PET-OMat-S (machine-learned potential) gives cubic BaFeO$_3$ (space group No. 221) (+2.4% (111) biaxial strain) a mean atomic volume of 14 A^3/atom. In the lab, unstrained BaFeO3 (R3m) shows a volume of 13.08 Å³/atom (293 K, diffraction).
DFT-PBEsol gives Ga$_5$AsSb$_4$ (space group No. 119) (remark: without LO-TO splitting) a highest optical phonon frequency at Γ of 238 cm^-1.
DFT-PBEsol predicts that YCN2F (space group Cmcm) has a mean atomic volume of 12 A^3/atom.
HISS+SOC predicts that Tl$_2$SnZn$_2$Te$_4$ (space group No. 12) has a computed band gap E$_g$ of 0.9 eV.
PET-OMAD-S (machine-learned potential) gives Nb5TaSn2 (space group P-4m2) a compression modulus of 158 GPa.
DFT-PBEsol gives Na$_2$ThP$_2$ (space group No. 164) (ε_[0001] = +4.5%, uniaxial) a strain energy per atom of 6.287 meV/atom and a uniaxial normal stress (compression negative) of 1.725 GPa.
DFT-r2SCAN predicts that Cu$_{10}$SnGe (space group No. 12) has a minimum optical phonon frequency ω$_{min}$ at the Γ point (imaginary modes negative) of 62.92 cm^-1.
DFT-HSE06 gives Sc3Co2Pd (space group P4/mmm) a computed band gap E$_g$ of 0.0 eV.
DFT-HSE06 predicts that double perovskite Cs$_2$NaInCl$_6$ has a computed E$_g$^dir of 4.516 eV. Experiment gives it an optical gap of 4.9 eV (powder, UV-vis absorption).
DFT-PBEsol predicts that BaPdS$_2$O$_6$ (space group No. 15) (remark: doubtful) has a conduction-band effective mass of 3.77 m_e.
GFN1-xTB (tight binding) predicts that 27R-SiC (space group No. 160) (ε_[0001] = -1%, uniaxial) has a mean atomic volume of 11 A^3/atom. As measured, unstrained SiC (27-layer polytype, R3m) has a volume of 10.34 Å³/atom (diffraction).
PET-OMat-S (machine-learned potential) predicts that Nb$_4$Rh$_4$Sn$_3$Sb (space group No. 215) (-0.5% (111) biaxial strain) has a minimum optical phonon frequency ω$_{min}$ at the Γ point (imaginary modes negative) of 93.92 cm^-1.
GFN1-xTB (tight binding) gives GeSi$_3$ (space group No. 115) (+1.5% equibiaxial strain in (001), other strain components zero) a computed band gap E$_g$ of 0.2 eV.
DFT-PBEsol predicts that CdAu$_2$Sn (space group No. 6) has a mean atomic volume of 20 A^3/atom.
MACE-MPA-0 (machine-learned potential) gives Mg$_2$AuZn$_3$ (space group No. 166) an elastic tensor component C$_{44}$ of 35.61 GPa, an isotropic Poisson ratio (VRH) of 0.293, a polycrystalline longitudinal sound velocity of 4.079 km s⁻¹, a v$_t$ (polycrystal) of 2.205 km s⁻¹ and a Debye temperature (elastic) of 284.5 K.
HISS predicts that La3BiSe3 (space group C2/m) has a conduction-band effective mass of 0.38 m_e.
r2SCAN+D3(BJ)-ATM gives HfTiAu$_2$ (space group No. 99) (-0.75% (001) biaxial strain) a density of states N(E) averaged over approximately E$_F$ ± 0.2 eV of 0.483 states/eV per atom, a mean Fermi speed of 4.652 10⁵ m/s, a strain energy per atom of 1.233 meV/atom and an average in-plane stress (σ$_{xx}$ + σ$_{yy}$)/2 (tensile > 0) of -1.505 GPa.
DFT-PBEsol predicts that Ba2AgCu (space group R3m) (-1% biaxial strain in the (11-20) plane) has a density of states N(E) averaged over approximately E$_F$ ± 0.2 eV of 0.674 states/eV per atom, a mean Fermi speed of 3.708 10⁵ m/s, a strain energy per atom of 0.765 meV/atom and an average in-plane stress (σ$_{xx}$ + σ$_{yy}$)/2 (tensile > 0) of -0.324 GPa.
SCAN gives LaBiIn$_2$O$_6$ (space group No. 44) a computed band gap E$_g$ of 3.1 eV.
DFT-PBEsol predicts that CaGeO$_3$ perovskite (space group No. 62) (-1.5% (100) biaxial strain) (remark: without LO-TO splitting) has a highest optical phonon frequency at Γ of 772 cm^-1.
GFN1-xTB (tight binding) predicts that Sn$_2$Ge$_3$ (space group No. 12) has a mean atomic volume of 27 A^3/atom.
r2SCAN+rVV10 predicts that stannite CuMn$_2$InSe$_4$ (-2.25% equibiaxial strain in (001), other strain components zero) has a magnetic moment of 0.0 Bohr magnetons per atom.
DFT-PBEsol predicts that Be$_2$Pb$_2$P$_3$Sb (space group No. 5) has a Debye temperature (elastic) of 284.2 K.
DD-RSH-CAM predicts that InGa$_5$As$_6$ (space group No. 157) has a computed band gap E$_g$ of 1.1 eV.
DFT-PBEsol predicts that V$_2$Co$_2$SiGe (space group No. 115) has a mean atomic volume of 13 A^3/atom.
DFT-HSE06 predicts that Mo$_3$W$_2$Ru (space group No. 123) has a computed band gap E$_g$ of 0.0 eV.
DFT-r2SCAN gives CrO (space group No. 131) (remark: not the ground state) a density of states N(E) averaged over approximately E$_F$ ± 0.2 eV of 0.274 states/eV per atom, a mean Fermi speed of 4.831 10⁵ m/s, a near-E$_F$ spin polarization of -33.22 % and a highest spin magnetic moment among all atomic sites of 3.227 μB.
PET-MAD-S 1.6 (machine-learned potential) gives stannite Ag$_2$CdSnS$_4$ a lattice thermal conductivity at room temperature, averaged over x, y and z of 0.623 W/mK, an in-plane (⊥ c) lattice thermal conductivity at room temperature of 0.706 W/mK, a lattice contribution to the c-axis thermal conductivity at room temperature of 0.456 W/mK and an orientation-averaged phonon thermal conductivity at room temperature for isotopically pure material of 0.626 W/mK.
DFT-r2SCAN predicts that CsRb$_2$Na$_3$Sb$_2$ (space group No. 166) has a computed E$_g$^dir of 0.822 eV.
DFT-PBEsol predicts that PtCu$_2$In (space group No. 119) has a density of states N(E) averaged over approximately E$_F$ ± 0.2 eV of 0.327 states/eV per atom, a mean Fermi speed of 8.461 10⁵ m/s, a G$_{Hill}$ of 38.15 GPa, a Young's modulus (Voigt–Reuss–Hill average) of 106.3 GPa, an elastic tensor component C$_{11}$ of 184.2 GPa and an elastic tensor component C$_{12}$ of 163.3 GPa.
AM05 predicts that LiHg$_2$AlSe$_4$ (space group No. 82) (remark: doubtful: it includes the strain energy of another functional's geometry) has an E$_{form}$ of -0.6 eV/atom.
DFT-HSE06 gives Sr4Ta2O9 (space group P63/m) (on the lattice of Ca4Ta2O9) a computed E$_g$^dir of 6.274 eV.